## rock-salt CdS
WC results
average volume per atom: 20 A^3/atom
expt.: CdS (F-43m): volume 24.81 Å³/atom (diffraction)

## BiSbN₂Cl₂ [Cmmm, no. 65]
DFT-PBE results
ΔEf: 0.3 eV per atom

## Nb₈As₃P₅ [Cm, no. 8], under biaxial strain of +2% in the (001) plane
DFT (r2SCAN) results
longest Nb–X distance (X = first-shell neighbor): 2.654 Å
out-of-plane strain normal to (001): -1.577 %

## InGaPSb [Cm, no. 8], under uniaxial strain of -0.8% in the [001] direction
DFT-PBEsol results
unit-cell parameter a: 14.02 Å
cell length b: 4.243 Å
cell length c: 11.91 Å
density: 5.246 g/cm³
nearest-neighbor distance averaged over all atoms: 2.480 Å
shortest bond length from Sb to its first coordination sphere: 2.609 Å

## Hf₂TiC₃ [I4/mmm, no. 139]
PET-MAD-S 1.6 (machine-learned potential) results
second-order elastic constant C44: 162.3 GPa
Voigt-Reuss-Hill Poisson ratio ν_VRH: 0.183
vL (polycrystal): 6.639 km s⁻¹
vt (polycrystal): 4.134 km s⁻¹
elastic Debye temperature θD: 595.5 K

## cubic ZrO₂ [Fm3̄m, no. 225]
LDA+SOC results
calculated smallest direct gap: 3.597 eV
expt.: ZrO2 (monoclinic, P21/c): smallest direct gap 5.3 eV (electron energy loss spectroscopy)

## Hg₂BeSeTe₂ [I4̄m2, no. 119]
DFT-PBE results
ΔEf: -0.2 eV per atom

## Sn₂GeC₇ [Imm2, no. 44]
DFT (r2SCAN) results
average volume per atom: 12 A^3/atom

## orthorhombic PbCl₂, under biaxial strain of +1.5% in the (010) plane
DFT-PBE results
energy difference ΔE with respect to the unstrained lattice: 0.933 meV atom⁻¹
average in-plane stress (tensile positive): 0.339 GPa

## Sr₂ZrPbO₆ [Fm3̄m, no. 225]
DFT-PBEsol results
effective mass of electrons: 0.38 m₀

## Zn4TeSe3 [P-43m], at 4 GPa
HSE06@PBE results
calculated smallest direct gap: 2.062 eV

## AlPb2TaO6 [Amm2]
DFT-PBE results
ΔEf: -2.2 eV per atom

## bcc Fe [Im-3m]
PW91 results
density of states within about 0.2 eV of the Fermi energy: 0.940 states/eV per atom
average band velocity magnitude at EF: 4.229 10⁵ m/s
spin polarization P close to the Fermi level: 44.08 %
highest spin moment of any atom: 2.131 Bohr magnetons
expt.: ordered moment 2.2 μB (bcc, for Fe, 0 K, neutron diffraction)

## SnSb₂S₂Te₂ [I4̄m2, no. 119]
DFT-PBE results
average volume per atom: 29 A^3/atom

## cubic perovskite LaCrO₃
DFT (r2SCAN) results
remark: not the ground state
net magnetization: 0.6 Bohr magnetons per atom

## Si₅GeN₈ [Pm, no. 6], under uniaxial strain of -1.5% in the [100] direction
PET-MAD-S 1.6 (machine-learned potential) results
average volume per atom: 11 A^3/atom

## Mn₂Pt₃Ni₃ [P4mm, no. 99]
vdW-DF-C09 results
calculated bandgap energy: 0.0 eV

## Y5Pb3 [P63/mcm], +1% biaxial strain in the (10-10) plane
PET-OMAD-S (machine-learned potential) results
average volume per atom: 29 A^3/atom

## WZrSSe₃ [P3m1, no. 156]
GFN1-xTB (tight binding) results
remark: doubtful: it relaxed to a cell whose proportions differ from the given one's by over 8%
average volume per atom: 21 A^3/atom

## MgZnO₂ [P3m1, no. 156]
MACE-MPA-0 (machine-learned potential) results
G_Hill: 43.37 GPa
Young's modulus (Voigt–Reuss–Hill average): 116.7 GPa
second-order elastic constant C11: 194.4 GPa
second-order elastic constant C12: 106.6 GPa
second-order elastic constant C13: 90.53 GPa
second-order elastic constant C33: 174.0 GPa

## In₂NP [P3m1, no. 156]
MACE-MPA-0 (machine-learned potential) results
lowest optical phonon frequency at Γ (imaginary shown as negative): 62.48 1/cm

## BaCaZr₂O₆ [Cmmm, no. 65]
DFT-PBEsol results
remark: doubtful: it includes the strain energy of another functional's geometry
energy relative to the Imm2 phase: 36.51 meV atom⁻¹

## Ca₆O₄SeS [P3̄m1, no. 164]
SevenNet-0 (machine-learned potential) results
bulk modulus K: 72 GPa

## MoB₂ [P6₃/mmc, no. 194]
DFT-PBEsol results
density of states within about 0.4 eV of the Fermi energy: 0.280 states/eV per atom